First-principles data

With r²SCAN, we obtain for GaAl6P2As5 [Imm2, No. 44] a ΔH_f of -0.63 eV per atom.
With SevenNet-l3i5 (machine-learned potential), we obtain for TaNbSbO7F [Amm2, No. 38] a ΔH_f of -2.32 eV per atom.
With HSE06, we obtain for Co2PtMn [Pmmm, No. 47] (remark: doubtful: it includes the strain energy of another functional's geometry) a ΔH_f of 0.09 eV per atom.
With LAK, we obtain for Nb2MoSiGe5 [C2, No. 5] (remark: doubtful: it includes the strain energy of another functional's geometry) a ΔH_f of -0.17 eV per atom.
Calculations on Au2CuPbTe4 [I-42m] with OFR2 yield a ΔH_f of -0.06 eV per atom.
Calculations on LiTiHf2O6 [I4/m] with r²SCAN yield a ΔH_f of -2.92 eV per atom.
With r²SCAN, we obtain for Al3B4N5As2 [Imm2, No. 44] a ΔH_f of -0.63 eV per atom.
With HSE06, we obtain for Ti3Nb3Pd2 [R32, No. 155] (remark: doubtful: it includes the strain energy of another functional's geometry) a ΔH_f of -0.33 eV per atom.
Calculations on Ga4AlBAs4Sb2 [Cm, No. 8] with WC (remark: doubtful: it includes the strain energy of another functional's geometry) yield a ΔH_f of -0.14 eV per atom.
Calculations on MgZr2Mo [P4/mmm, No. 123] with revTPSS yield a ΔH_f of -0.01 eV per atom.
Calculations on GaAl2P3 [P3m1] with PET-OMat-S (machine-learned potential) yield a ΔH_f of -0.56 eV per atom.
Calculations on Sc4PSeS2 [P2/m, No. 10] with r²SCAN yield a ΔH_f of -1.98 eV per atom.
With PBEsol, we obtain for BaSrZn4O6 [C2/m, No. 12] a ΔH_f of -1.67 eV per atom.
Calculations on C10H10CuN2S8 [P-1, No. 2] with r²SCAN (remark: doubtful: it includes the strain energy of another functional's geometry) yield a ΔH_f of -0.01 eV per atom.
Calculations on Nd2CuO4 [I4/mmm] with MACE-MPA-0 (machine-learned potential) yield a ΔH_f of -2.72 eV per atom.
In the lab, Pd2In (Pnma) shows a formation enthalpy of -181.2 kJ/mol, or -0.6261 eV/atom (powder, 320 K, liquid-tin solution calorimetry). With PET-OMat-S (machine-learned potential), we obtain for Pd2In [Pnma] a ΔH_f of -0.52 eV per atom.